DFT results

Compound  Symmetry  Case  experimental value  Functional  Volume [Å³ per atom]
ScVC₂  R-3m  under biaxial strain of +1.5% in the (0001) plane  -  DFT-PBE  11
t-hafnium oxide  -  -  HfO2 (P21/c): volume = 11.53 Å³/atom (diffraction)  DFT-r2SCAN  11
Na₂CO₃ (sodium carbonate)  C2/m  under biaxial strain of -1.5% in the (001) plane  unstrained Na2CO3 (C2/m): volume = 11.39 Å³/atom (110 K, diffraction)  PET-OMat-S+D3(BJ) (machine-learned potential)  11
Ba₂ZrTiO₆  P4/mmm  under biaxial strain of +1.5% in the (001) plane  -  PET-OMat-S (machine-learned potential)  14
Ru₄GeSi₃  R3  under biaxial strain of +2.4% in the (11-20) plane  -  PET-MAD-S 1.6+D3(BJ) (machine-learned potential)  14
Sn₃Ge₄SeTe₆  Cm  under biaxial strain of -3% in the (001) plane  -  DFT-PBEsol  27
Si₅CGe₄  R3m  under biaxial strain of +3% in the (0001) plane  -  GFN1-xTB (tight binding)  21
PtPd₂Ni₃Si₃  Pm  under biaxial strain of -1% in the (001) plane  -  MACE-MPA-0 (machine-learned potential)  13
HfMoS₂Te₂  P3m1  under biaxial strain of +0.8% in the (0001) plane  -  rev-vdW-DF2  24
InGaNSb  Pmc2₁  +2% [001] uniaxial strain  -  r2SCAN+SOC  21
SnGeS4  I-4  +1.6% uniaxial strain along [100]  -  MACE-MPA-0 (machine-learned potential)  28
SnGeSiSe₆  P2  under biaxial strain of +0.8% in the (100) plane  -  MACE-MPA-0 (machine-learned potential)  38
Si₂GeN₄  P1  -  -  PET-OMat-S (machine-learned potential)  11
La2NiSiSe6  P4/mmm  at 5 GPa  -  DFT-r2SCAN  21
VOF₃ (vanadium oxytrifluoride)  Pnc2  under biaxial strain of -1.5% in the (100) plane  unstrained VOF3 (P21/c): volume = 13.02 Å³/atom (183 K, diffraction)  PET-OMat-S+D3(BJ) (machine-learned potential)  13
Al₂AsSb  R3m  -  -  DFT-PBE  27